Simulation summary

With hybrid DFT (HSE06), we obtain for NaCl-type CuCl a theoretical band gap of 1.7 eV. When CuCl (γ) is measured, the band gap is 3.4 eV (direct).
Calculations on cubic SrSnO3 (Pm-3m, cubic) (at p = 3 GPa) with hybrid DFT (HSE06) yield a theoretical band gap of 2.5 eV. In experiments on SrSnO3 (Pnma) at ambient pressure, the band gap is 3.88 eV (powder, optical absorption edge).
Calculations on LaY (P3m1) (+0.75% shear strain between [1-100] and [11-20]) with DFT (r2SCAN) yield a theoretical band gap of 0.0 eV. When unstrained LaY (phase not stated) is measured, the band gap is 0 eV (a metal, no gap).
Calculations on WGeSiO6 (P2, monoclinic) with DFT-PBE yield a theoretical band gap of 0.6 eV.
Calculations on PbHgTe2 (P3m1) with DFT (r2SCAN) yield a theoretical band gap of 0.6 eV.
Calculations on CdZnSe2 (P3m1, trigonal) (constrained to the CdZnS2 lattice) with WC yield a theoretical band gap of 0.8 eV. When unstrained CdZnSe2 (alloy, F-43m) is measured, the band gap is 2.1 eV (experimental value quoted from Adachi's 2009 compilation).
Calculations on NiNb2S5 (Cmcm, orthorhombic) with DFT-PBE yield a theoretical band gap of 0.0 eV.
With vdW-DF-cx, we obtain for NiPS3 (C2/m, monoclinic) a theoretical band gap of 0.3 eV. Experiment gives it an optical gap of 1.8 eV (roughly, the onset of absorption above weak d–d peaks, between 10 and 400 K, by spectroscopic ellipsometry, on a single crystal).
With DFT-PBE, we obtain for BaSrTi2Se6 (P4/mmm, tetragonal) (at p = 8 GPa) a theoretical band gap of 0.0 eV.
Calculations on MoRu2Al (Fm-3m, cubic) (constrained to the NbRu2Al lattice) with DFT-PBEsol yield a theoretical band gap of 0.0 eV.
With HSEsol, we obtain for a sheet of ScSb3SeTe5 a theoretical band gap of 1.1 eV.
With PBE+D3(BJ), we obtain for ZrSSe (P3m1, trigonal) a theoretical band gap of 0.4 eV. Experiment gives ZrSSe (P-3m1) a band gap of 1.46 eV (single crystal, n-type, approximate).
Calculations on Bi2O2Te (R3m, rhombohedral) (at p = 8 GPa) with HSE06@PBE yield a theoretical band gap of 0.6 eV.
Calculations on Mn2Fe5 (R-3m, rhombohedral) (+4.5% strain along [0001], no Poisson relaxation) with DFT-PBE (remark: doubtful) yield a theoretical band gap of 0.0 eV.
With r2SCAN+D4, we obtain for LiMgAlF6 (P-31c) a theoretical band gap of 8.5 eV.
With HSE06@PBE, we obtain for a sheet of CdSeMoO6 a theoretical band gap of 5.1 eV.
Calculations on anatase-type SnO2 (+3% strain along [001], no Poisson relaxation) with GW (G₀W₀@PBE) yield a theoretical band gap of 3.0 eV. In the lab, unstrained SnO2 (rutile, P42/mnm) shows a band gap of 3.8 eV (powder, UV-vis-NIR diffuse reflectance).
With GW (G₀W₀@PBE), we obtain for PbTiO3 (R3m, rhombohedral) a theoretical band gap of 4.1 eV.
Calculations on a sheet of Ga4TeSe2S with hybrid DFT (HSE06) yield a theoretical band gap of 2.5 eV.
Calculations on Na3As (Fm-3m, cubic) with GW (G₀W₀@PBE) yield a theoretical band gap of 0.7 eV.
Calculations on NbW3S7Se (P3m1, trigonal) (-0.8% strain applied along the [11-20] axis) with optB88-vdW yield a theoretical band gap of 0.0 eV.
With hybrid DFT (HSE06), we obtain for half-Heusler TaFeSb (F-43m, cubic) (+3% strain applied along the [110] axis) a theoretical band gap of 1.7 eV. In the lab, unstrained TaFeSb (F-43m) shows a band gap of 0.53 eV (room-temperature FTIR reflectance).
With GFN1-xTB (tight binding), we obtain for 14H-SiC (P3m1) (+3% biaxial strain in the (0001) plane) a theoretical band gap of 2.1 eV. As measured, unstrained SiC (6H, P63mc) has a band gap of 2.86 eV (300 K).
With HSE03, we obtain for BiNbO4 (Cmmm, orthorhombic) (at p = 16 GPa) a theoretical band gap of 1.8 eV. In the lab, BiNbO4 (phase not stated) at ambient pressure shows a band gap of 3.5 eV.